First-principles data

PBEsol gives Al6As5P (space group Pm) (-3% (001) biaxial strain) a volume of 21.5 Å³ per atom.
PBEsol predicts that SeTe2Y4 (space group R-3m) has a volume of 27.8 Å³ per atom.
As measured, OsP2 (Pnnm) has a volume of 14.64 Å³/atom (diffraction). PET-MAD-S 1.6+D3(BJ) (machine-learned potential) gives marcasite-type OsP2 a volume of 14.5 Å³ per atom.
PET-OMat-S (machine-learned potential) predicts that Hf4TiC5 (space group Immm) has a volume of 12.1 Å³ per atom.
MACE-MPA-0 (machine-learned potential) predicts that Co2Mo (space group Fd-3m) (+1.5% strain applied along the [001] axis) has a volume of 12.1 Å³ per atom.
MACE-MPA-0 (machine-learned potential) gives ordered PbS0.5Te0.5 (space group Pmm2) (-1.5% (100) biaxial strain) a volume of 32.0 Å³ per atom.
As measured, Mo6NaSe8 (R-3) at ambient pressure has a volume of 20.66 Å³/atom (300 K, diffraction). GFN1-xTB (tight binding) gives Chevrel-phase Mo6NaSe8 (under 4 GPa pressure) a volume of 19.0 Å³ per atom.
In the lab, MnPt3 (Pm-3m) shows a volume of 14.80 Å³/atom (diffraction). revPBE predicts that Cu3Au-type MnPt3 has a volume of 15.4 Å³ per atom.
LAK predicts that O6PbSrTi2 (space group P4/mmm) (under 3 GPa pressure) has a volume of 12.2 Å³ per atom.
MACE-MPA-0 (machine-learned potential) predicts that wurtzite GaSb (space group P63mc) has a volume of 29.7 Å³ per atom.
PET-MAD-S 1.6 (machine-learned potential) predicts that As3GaIn2 (space group P6_3mc) (+1% (0001) biaxial strain) has a volume of 27.0 Å³ per atom.
MACE-MPA-0+D3(BJ) (machine-learned potential) predicts that 3R-MoSSe (-2% strain applied along the [11-20] axis) has a volume of 18.4 Å³ per atom.
When AlO4Ta (C2/m) is measured, the volume is 11.73 Å³/atom (diffraction). LDA predicts that AlO4Ta (space group P-4m2) has a volume of 9.5 Å³ per atom.
In the lab, Na2O4Se (Fddd) shows a volume of 13.94 Å³/atom (diffraction). LDA predicts that Na2O4Se (space group Fddd) has a volume of 13.2 Å³ per atom.
PBE gives HfNbO4 (space group R-3m) a volume of 10.8 Å³ per atom.
PET-OMat-S (machine-learned potential) gives AlIn7P3Sb5 (space group P3m1) a volume of 31.8 Å³ per atom.